Calculated properties

According to r2SCAN-L, zinc-blende GaP (F-43m, no. 216) (remark: without LO-TO splitting) has a highest phonon wavenumber at q = 0 (without LO–TO splitting) of 354 cm⁻¹. Experiment gives it a highest zone-centre phonon of 365 cm⁻¹ (zincblende, quoted experimental phonon frequency).

At the PET-OMat, harmonic, on a structure that the potential relaxed and DFT didn't level, Ag2WO4 (Pnn2) (remark: without LO-TO splitting) shows a highest phonon wavenumber at q = 0 (without LO–TO splitting) of 835 cm⁻¹. Measurements on Ag2WO4 (Fd-3m) find a highest zone-centre phonon of 912 cm⁻¹ (powder, micro-Raman).

According to revTPSS, orthorhombic Ta3N5 (Cmcm, no. 63) (remark: without LO-TO splitting) has a highest phonon wavenumber at q = 0 (without LO–TO splitting) of 881 cm⁻¹. In experiments on Ta3N5 (orthorhombic Ta3N5, Cmcm), the highest zone-centre phonon is 910 cm⁻¹ (film, 300 K, Raman spectroscopy).

According to r2SCAN-L, rhombohedral PbCs4Br6 (remark: without LO-TO splitting) has a highest phonon wavenumber at q = 0 (without LO–TO splitting) of 121 cm⁻¹. In experiments on PbCs4Br6 (R-3c), the highest zone-centre phonon is 126 cm⁻¹ (film, Raman spectroscopy).

At the DFT (PBEsol) level, orthorhombic YFeO3 (Pnma) (remark: without LO-TO splitting) shows a highest phonon wavenumber at q = 0 (without LO–TO splitting) of 557 cm⁻¹.

At the DFT (PBEsol) level, rhombohedral V2Ba3O8 (R-3m, no. 166) (remark: without LO-TO splitting) shows a highest phonon wavenumber at q = 0 (without LO–TO splitting) of 860 cm⁻¹.

According to B3LYP, cubic NaI (Fm-3m, no. 225) (remark: without LO-TO splitting) has a highest phonon wavenumber at q = 0 (without LO–TO splitting) of 91 cm⁻¹. In experiments on NaI (Fm-3m), the highest zone-centre phonon is 115 cm⁻¹ (film, far-infrared transmission).

At the r2SCAN+rVV10 level, zinc-blende ZnTe (remark: without LO-TO splitting) shows a highest phonon wavenumber at q = 0 (without LO–TO splitting) of 181 cm⁻¹. In experiments on it, the highest zone-centre phonon is 177 cm⁻¹ (zinc blende, single crystal, 300 K, off-resonance Raman).